Simulation summary

With r²SCAN+U, we obtain for CaNi4O8 (R-3m) an E_form of -1.27 eV per atom.

With r²SCAN+rVV10, we obtain for CsLiBr2 (P4/nmm) a density of 3.85 g/cm³, an E_hull (compound itself excluded from the hull) of 1 meV per atom and a cohesive energy of 3.24 eV per atom.

Calculations on tetragonal neodymium vanadate with r²SCANh (remark: 4f levels left out) yield a calculated smallest valence-to-conduction band separation at the same k-point of 4.29 eV. When it is measured, the optical gap is 3.72 eV (at room temperature, by reflectance and optical absorption, on a single crystal).

With DFT-HSE06, we obtain for CuScS2 (R-3m) a calculated smallest valence-to-conduction band separation at the same k-point of 2.40 eV. In experiments on CuScS2 (P3m1), the smallest direct gap is 2.3 eV (optical absorption).

With DFT-PBE, we obtain for GdCoSi3 (I4mm) a largest atomic magnetic moment of 6.90 μ_B, a magnetization of 0.00 T, a magnitude of the spin polarisation P at the Fermi energy of 0.0 % and a ferromagnetic stabilization energy relative to the lowest competing magnetic order of -1 meV per magnetic atom.

With r²SCAN+rVV10, we obtain for AlOCl (Pmmn) a bulk modulus B_0 of 54 GPa.

Calculations on Np2Pt3Si4 (Cmcm) with DFT-PBEsol yield a density of 12.54 g/cm³ and a N(E_F) of 1.78 per eV per atom.

With the RPA on the volume (on PBEsol's orbitals), we obtain for RbNaMgO2 (C2/c) a volume in the random-phase approximation of 15.93 A^3/atom.

With r²SCAN+rVV10, we obtain for Zn2NCl (P-4m2) a calculated smallest valence-to-conduction band separation at the same k-point of 1.39 eV. When Zn2NCl (Pna21) is measured, the band gap is 3.21 eV.

With r²SCAN+rVV10, we obtain for Cs2K2AuBi (Pmn2_1) a bulk modulus B_0 of 12 GPa.

With r²SCAN+rVV10, we obtain for LuOCl (lutetium oxychloride) (Pmmn) a density of 6.12 g/cm³ and a cohesive energy of 6.30 eV per atom.

Calculations on ordered PBr3.5Cl5.5 (P1) with r²SCAN+D4 yield a mean atomic volume of 32.3 A^3/atom.

With DFT-HSE06, we obtain for Zn3As2 (zinc arsenide) (Aea2) a calculated smallest valence-to-conduction band separation at the same k-point of 0.52 eV, a density of 5.55 g/cm³ and an E_hull (compound itself excluded from the hull) of 37 meV per atom. As measured, Zn3As2 (I41/acd) has a band gap of 1.0 eV. As measured, Zn3As2 (phase not stated) has a density of 5.528 g/cm³ (298 K).

With r²SCANh, we obtain for LiOsO2F2 (I41md) a mean atomic volume of 10.4 A^3/atom.

Calculations on Y2ScB4N (P6_3/mmc) with DFT-r2SCAN yield a shear elastic modulus of 157 GPa and a Young's modulus of 363 GPa.

Calculations on GeNBr (Pca2_1) with rev-vdW-DF2 yield a mean atomic volume of 21.4 A^3/atom.